Computed values

Compound	Space group	Case	Method	Result	measured
CsO3I	#160	-	HSE06	theoretical direct gap Eg,dir 4.273 eV	band gap = 4.2 eV (powder)
scandium lead tantalum oxide (ScPb2TaO6)	#127	uniaxial strain ∥ [100]: -3%	sX-LDA	theoretical direct gap Eg,dir 2.371 eV	-
VMoReSe5Te	#8	[010]–[100] shear strain: +1.8%	HSE06+D3	theoretical direct gap Eg,dir 1.363 eV; strain energy 0.600 meV per atom; shear stress 0.500 GPa	-
Sr2SnO4	I4/mmm	at 15 GPa	LDA	theoretical direct gap Eg,dir 4.007 eV	Sr2SnO4 (Cmce) at ambient pressure: optical gap = 4.6 eV (roughly, at an unstated temperature, by optical absorption)